compound  symmetry  system  functional  remark  result  experiment
NaCl (sodium chloride)  -  under uniaxial strain of -0.8% in the [110] direction  GGA-PBEsol  -  strain energy 0.227 meV atom⁻¹; uniaxial stress (tension positive) -0.276 GPa  -
InAlO3  R3m  -2.4% biaxial strain in the (0001) plane  r²SCAN  doubtful  orientationally averaged effective hole mass (harmonic average) 1.398 m₀  -
calcite CaCO3  R-3c  +3% uniaxial strain along [0001], other dimensions held  LDA  -  computed Eg 4.91 eV  -
1T-tin disulfide  -  under biaxial strain of -0.5% in the (0001) plane  PBE+D3(BJ)  -  second-order elastic constant C13 13.84 GPa; second-order elastic constant C33 30.56 GPa; second-order elastic constant C44 10.81 GPa; strain energy 0.592 meV atom⁻¹; VRH Poisson's ratio 0.238  unstrained SnS2 (2H (also labelled 1T), trigonal berndtite, P-3m1): C33 39 GPa (single crystal, 295 K, rho*v_L^2 from time-domain Brillouin scattering velocity)
LiNbO₂ (lithium niobite)  P6₃/mmc  -  PBE0@PBE  -  computed direct band gap 3.097 eV  -
rocksalt strontium sulfide  Fm3̄m  [001]–[110] shear strain: +3%  GW (G0W0 from PBE)  -  computed Eg 3.81 eV  unstrained SrS (face-centred cubic, Fm-3m): band gap 4.3 eV
tetragonal palladium(II) fluoride  -  -  PET-OMAD-S (machine-learned potential)  -  cell volume per atom 13.4 Å^3/atom  volume 13.87 Å³/atom (diffraction)
NiAs-type SnCu  -  6 GPa  r²SCAN  -  basal-plane resistivity scaling figure of merit (ρ0λ) 8.727 10⁻¹⁶ Ω m²; ρλ figure of merit for c-axis transport 10.40 10⁻¹⁶ Ω m²  -
β-lutetium borate  -  -  GGA-PBEsol  without LO-TO splitting  highest optical phonon frequency at Γ 1230 cm^-1  -
hcp Sc  P63/mmc  -  GGA-PBE  -  cell volume per atom 24.6 Å^3/atom  volume 24.97 Å³/atom (diffraction)
TiN (titanium nitride)  -  under biaxial strain of +1% in the (110) plane  SevenNet-0 (machine-learned potential)  -  strain energy 2.997 meV atom⁻¹; mean biaxial stress (tension positive) 4.966 GPa  -
Ta2WN3  P-6  -  GGA-PBEsol  -  density 14.74 g/cm^3; mean nearest-neighbor separation 2.064 angstrom; lattice parameter a 5.147 angstrom; unit-cell edge length c 2.886 angstrom; mean W-site bond distance (CN = 6) 2.134 angstrom  -
half-Heusler NbCoSb  F4̄3m  -  PET-OMAD-S (machine-learned potential)  -  vL (polycrystal) 4.957 km/s; vt (polycrystal) 2.309 km/s; Debye temperature from elastic wave velocities 300.2 K  -
fluorite-type nickel disilicide  -  20 GPa  LDA  -  DOS within ~0.2 eV of EF 0.280 states/eV per atom; ⟨vF⟩ 6.100 10⁵ m/s  -
B1 rubidium fluoride  -  -  GGA-PBEsol  -  incompressibility 29 GPa  bulk modulus 28 GPa (adiabatic)
B2 C2 La1  P4/mbm  -  GGA-PBEsol  -  formation energy -0.48 eV/atom  -
oldhamite (calcium sulfide)  -  -  PET-OMat-S (machine-learned potential)  -  formation energy -2.16 eV/atom  formation enthalpy -482 kJ/mol (cubic)
kotulskite (PdTe)  P63/mmc  +1.5% biaxial strain in the (0001) plane, other dimensions held  GGA-PBE  -  DOS within ~0.2 eV of EF 0.507 states/eV per atom; ⟨vF⟩ 5.917 10⁵ m/s  -
Ni₂Si (dinickel silicide)  I4/mmm  constrained to the Pt₂Si lattice  r²SCAN  -  DOS within ~0.2 eV of EF 0.618 states/eV per atom; ⟨vF⟩ 4.884 10⁵ m/s; highest spin moment of any atom 0.000 μB  -
GaSb (gallium antimonide)  -  -  rev-vdW-DF2  -  incompressibility 45 GPa  bulk modulus 56.14 GPa (298 K, isothermal)
Bi1 Sr2  I4/mmm  -  r²SCAN  -  computed Eg 0.00 eV  -
In1 N2 Y1  R3̄m  -  GGA-PBE  doubtful  orientationally averaged effective hole mass (harmonic average) 0.428 m₀  -
rocksalt yttrium monosulfide  Fm3̄m  -  r²SCAN  -  cell volume per atom 21.1 Å^3/atom  volume 20.65 Å³/atom (diffraction)
Ca1 Mg2 Sb2  P3̄m1  -  GGA-PBEsol  -  orientationally averaged effective hole mass (harmonic average) 0.207 m₀; GH 27.45 GPa; Young's modulus (Voigt–Reuss–Hill average) 67.82 GPa; second-order elastic constant C11 82.72 GPa; second-order elastic constant C12 29.68 GPa  -